Calculated properties

## PbTiO3 (P4mm), at 8 GPa
GGA-PBEsol results
directional harmonic mean hole mass ⟨1/m_h*⟩⁻¹: 0.412 m₀
Voigt–Reuss–Hill shear modulus: 80.64 GPa
Young's modulus E in the Hill approximation: 210.8 GPa
C11: 350.6 GPa
C12: 142.7 GPa
observed: PbTiO3 (P4mm) at ambient pressure: Young's modulus = 81 GPa (298 K), C12 = 101 GPa (single crystal, Brillouin scattering); PbTiO3 (perovskite, P4mm) at ambient pressure: C11 = 235 GPa (300 K, Brillouin scattering)